According to RPBE, cubic BZO (space group No. 221) has an E_form of -3.1 eV/atom. Experiment gives it a formation enthalpy of -1780 kJ/mol (298 K, Barin's thermochemical tables). According to GGA-PBE, magnesite (magnesium carbonate) (space group No. 167) has a cell volume per atom of 10 Å^3/atom. As measured, MgCO3 (R-3c) has a volume of 9.32 Å³/atom (diffraction). At the HSE level, SnGeS3 (space group P21/c) shows a calculated Eg (direct) of 2.55 eV. Experimentally, it has a band gap of 2.23 eV. At the GGA-PBE level, lanthanum orthoferrite perovskite (space group No. 62) shows an E_form of -2.4 eV/atom. Experimentally, it has a formation enthalpy of -1351 kJ/mol (compiled experimental thermochemistry). At the r2SCAN0 level, KBaB5O9 (space group P21/c) shows a calculated band gap of 7.8 eV. According to RPBE, orthorhombic barium manganese fluoride (space group No. 36) has an a-axis lattice constant of 4.314 Å, a cell parameter along the b axis of 15.847 Å and a lattice parameter c of 6.177 Å. Experimentally, BaMnF4 (Cmc21) has a = 4.22 Å (on the paper's own axes). At the revPBE+D3 level, trigonal RbAg₂SbS₄ (space group No. 154) shows a cell volume per atom of 26 Å^3/atom. When it is measured, the volume is 26.49 Å³/atom (diffraction). According to revTPSS, grossular (Ca₃Al₂Si₃O₁₂) has an a-axis lattice constant of 11.884 Å. Experimentally, Ca3Al2Si3O12 (Ia-3d) has a = 11.851 Å (grossular, synthetic end member). According to HSE06+D3, rhombohedral KAl₃(SO₄)₂(OH)₆ (space group No. 166) has a calculated band gap of 8.0 eV. At the r2SCAN+D4 level, antigorite m = 17 (Mg₄₈Si₃₄O₈₅(OH)₆₂) shows an a-axis lattice constant of 7.212 Å, a cell parameter along the b axis of 9.214 Å, a lattice parameter c of 43.284 Å and an angle β between lattice vectors a and c of 91.20 deg. At the RPA level, tetragonal La₃Si₂ (space group No. 127) (on the r2SCAN structure) shows an E_form of -0.6 eV/atom. At the B3LYP level, cubic lutetium(III) oxide (space group No. 206) shows an a-axis lattice constant of 10.472 Å. In experiments on it, a = 10.37 Å (cubic).